First-principles data

PBEsol+SOC run on BaSe2S (Cc) finished: computed E_g (direct) = 1.925 eV
HSE06+D3(BJ) run on C5H3ClN2O2 (P1), at 2 GPa finished: computed E_g (direct) = 3.824 eV
r²SCAN50 run on W2SnS3Se3 (Cm), -0.8% biaxial strain in the (001) plane finished: computed E_g (direct) = 2.794 eV
HSEsol run on layered perovskite Rb2MgF4 finished: computed E_g (direct) = 8.633 eV
HSE06 run on AlTeSe (P1), on the lattice of ScTeSe finished: computed E_g (direct) = 1.546 eV
DD-RSH-CAM run on GaAl4P5 (I-4), -0.8% biaxial strain in the (001) plane finished: computed E_g (direct) = 2.759 eV
DD-r²SCANH run on potassium lutetium sulfide (R-3m), on the lattice of KInS2 finished: computed E_g (direct) = 4.758 eV
PBEsol0 run on half-Heusler VFeSb finished: computed E_g (direct) = 2.813 eV
LDA run on indium phosphide (P42/mnm) finished: computed E_g (direct) = 0.648 eV; vs measured: InP (cubic (-43m), F-43m): band gap 1.35 eV
HSE06 run on NaInSTe (Cc) finished: computed E_g (direct) = 2.396 eV
LDA run on scandium vanadate (P2/c) finished: computed E_g (direct) = 1.964 eV; vs measured: ScVO4 (I41/amd): optical gap 3.49 eV (77 K, lowest band of the luminescence excitation spectrum)
rMGGAC run on rock-salt zinc oxide (Fm-3m), +5.4% shear strain between [110] and [001] finished: computed E_g (direct) = 2.761 eV; vs measured: unstrained ZnO (P63mc): band gap 3.35 eV (300 K)
HSE06 run on La2Br4ICl (Amm2), +3.6% shear strain between [010] and [100] finished: computed E_g (direct) = 3.419 eV
HSE06+D3 run on β-gallium(II) sulfide finished: computed E_g (direct) = 2.813 eV; vs measured: smallest direct gap 3.05 eV
QSGW run on MgCN2 (R-3m), +1.5% shear strain between [11-20] and [1-100] finished: computed E_g (direct) = 7.435 eV
DD-RSH-CAM run on Cs3TeO4F (P-43m) finished: computed E_g (direct) = 8.227 eV